DFT results

PbHg2STe2 in Imm2 | mBEEF | calculated lowest direct band-gap energy E_dir 0.750 eV
C10H10Cl2CdN6O2 in P-1, at 3 GPa | rVV10 | calculated lowest direct band-gap energy E_dir 2.203 eV
Rb4KNaBi2 in P-6m2 | r2SCAN+D4 (remark: doubtful: the smearing may have much effect on the result) | calculated lowest direct band-gap energy E_dir 0.296 eV
PbGe3Se2Te2 in Fmm2, on the lattice of Sn3PbSe2Te2 | hybrid DFT (HSE06) | calculated lowest direct band-gap energy E_dir 1.093 eV
SrN6 in P21/m, +1% uniaxial strain along [100] | revM11 | calculated lowest direct band-gap energy E_dir 10.35 eV | median photon energy hν for optical transitions 12.84 eV
La3Cu3Sb4 in I-43d, at 6 GPa | HSEsol | calculated lowest direct band-gap energy E_dir 0.632 eV | median photon energy hν for optical transitions 2.535 eV
ordered CuIn0.5Al0.5O2 in P2/m, at 3 GPa | DFT (LDA) | calculated lowest direct band-gap energy E_dir 1.226 eV
MgGeO3 in P21/m | DD-RSH-CAM | calculated lowest direct band-gap energy E_dir 7.632 eV; vs experiment: MgGeO3 (Pbca): optical gap = 5.68 eV (polycrystal, 295 K, diffuse reflectance)
C16H24Cl2N2O4 in P-1, -2% biaxial strain in the (001) plane | HSE06+D3 | calculated lowest direct band-gap energy E_dir 2.598 eV | elastic strain energy 0.604 meV per atom | average in-plane stress (σxx + σyy)/2 (tensile > 0) -0.417 GPa
Mg3Cd3S4Se2 in P3m1 | M08-HX | calculated lowest direct band-gap energy E_dir 4.528 eV
BiAs2Te3 in P-3m1, +2.4% shear strain between [1-100] and [0001] | sX-LDA | calculated lowest direct band-gap energy E_dir 0.187 eV
wurtzite InAs, +4.5% shear strain between [0001] and [1-100] | hybrid DFT (HSE06) | calculated lowest direct band-gap energy E_dir 0.394 eV | elastic strain energy 4.899 meV per atom | shear stress τ 1.230 GPa; vs experiment: InAs (wurtzite, P63mc): band gap = 0.48 eV (nanostructure, 10 K, polarized photocurrent spectroscopy)
ordered Al0.25Ga0.75N in Pmm2 | hybrid DFT (HSE06) | calculated lowest direct band-gap energy E_dir 3.539 eV; vs experiment: Al0.25Ga0.75N (alloy, P63mc): band gap = 3.95 eV (film, 106 nm, 300 K, spectroscopic ellipsometry)
TlC4O2F2 in P-1, +1.5% uniaxial strain along [010] | DFT (r2SCAN) | calculated lowest direct band-gap energy E_dir 3.301 eV
Ca2HgO3 in P-3m1 | WC | calculated lowest direct band-gap energy E_dir 1.587 eV
Pb3Cd2S3Te2 in R3m, +3% uniaxial strain along [1-100], other dimensions held | mBEEF | calculated lowest direct band-gap energy E_dir 1.317 eV